Calculations on a thin film exposing the (100) face of hafnium(IV) oxide (thickness ≈ 9 Å, Zr substituted for the outermost Hf) with DFT (LDA) yield a CBM depth below vacuum of 2.61 eV. Calculations on a two-dimensional structure of trigonal HfSSe (P3m1) (N = 3 layers) with HSE06@PBE (remark: doubtful) yield a CBM depth below vacuum of 4.69 eV. Calculations on the (11-20) surface of Be2YN2Br (P-6m2) (4.7 Å film) with DFT-PBE (remark: doubtful: the cells may differ in a second way, such as a distortion that only some of them made, so their differences needn't come from the stated change) yield a CBM depth below vacuum of 2.86 eV. With DFT-PBEsol, we obtain for a (10-10) film of Mg2ZnO3 (about 10 Å thick ({211} on the underlying cubic axes)) a CBM depth below vacuum of 3.86 eV. Calculations on the (100) surface of InGaN2 (Pmn21) (6.8 Å film) with HSE06@PBE yield a CBM depth below vacuum of 4.51 eV. With DFT-PBEsol, we obtain for the (10-10) surface of Na2ThF6 (P-62m) (15.6 Å film) a CBM depth below vacuum of 1.32 eV. With HSEsol, we obtain for the (110) surface of ZnSnSb2 (I-42d) (6.6 Å film) a CBM depth below vacuum of 4.82 eV. With MS2, we obtain for a thin film exposing the (001) face of lead monoselenide (thickness ≈ 9 Å, Ba substituted for the outermost Pb) a CBM depth below vacuum of 2.29 eV. With rSCAN, we obtain for the (11-20) surface of ScAlN2 (R3m) (6.6 Å film) a CBM depth below vacuum of 2.18 eV. Calculations on a two-dimensional structure of rhombohedral BiSbSe2Te (R3m) (N = 2 layers) with DFT (LDA) yield a CBM depth below vacuum of 4.91 eV. Calculations on a two-dimensional structure of monoclinic VTaO5 (P2_1/m) (1-layer slab) with DFT-PBEsol yield a CBM depth below vacuum of 6.70 eV. With vdW-DF-cx, we obtain for a two-dimensional structure of rhombohedral chromic chloride (N = 2 layers) a CBM depth below vacuum of 4.76 eV. With AM05, we obtain for the (100) surface of HInO2 (Pmn21) (4.9 Å film) a CBM depth below vacuum of 4.48 eV. Calculations on a thin film exposing the (110) face of magnesium monoxide (with a thickness of about 8 Å) with DFT-PBE yield a CBM depth below vacuum of 2.52 eV. Calculations on rock salt magnesium monosulfide(0 0 1) surface (Fm-3m) (7.8 Å thick) with DFT-PBEsol yield a CBM depth below vacuum of 2.83 eV. With PBE0@PBE, we obtain for rhombohedral ordered Ga0.5Al1.5O3(11-20) surface (R-3) (9.7 Å thick) a CBM depth below vacuum of 3.42 eV. With DFT-PBE, we obtain for orthorhombic Cs2Se3(1 0 0) surface (Cmc2_1) (8.1 Å thick) a CBM depth below vacuum of 3.26 eV. Calculations on monoclinic ordered Sn0.4Ge0.6Se0.4Te0.6(0 1 0) surface (Cm) (8.3 Å thick) with DFT-PBE yield a CBM depth below vacuum of 3.95 eV. With HSE06+D3(BJ), we obtain for rock salt strontium monotelluride(1 1 0) surface (9.4 Å thick) a CBM depth below vacuum of 2.25 eV. Measurements on SrTe (Fm-3m) find an electron affinity of 2.4 eV (temperature dependence of conductivity and thermionic emission). Calculations on the (010) surface of Ga3As2Sb (Imm2) (18.8 Å film) with DFT-PBE yield a CBM depth below vacuum of 4.21 eV. Calculations on pyrite-type zinc diselenide(1 1 0) surface (6.7 Å thick) with DFT (LDA) yield a CBM depth below vacuum of 4.67 eV. With DFT-PBEsol, we obtain for monoclinic Al2Ga2GeO8(0 0 1) surface (C2/m) (15.2 Å thick) a CBM depth below vacuum of 5.29 eV. Calculations on the (110) surface of diaspore (HAlO2) (Pnma) (5.5 Å film) with DFT-HSE06 (remark: doubtful: the cells may differ in a second way, such as a distortion that only some of them made, so their differences needn't come from the stated change) yield a CBM depth below vacuum of 3.12 eV. Calculations on monoclinic Al2B3P5(0 1 0) surface (Cm) (3.4 Å thick) with HSE06@PBE yield a CBM depth below vacuum of 3.78 eV.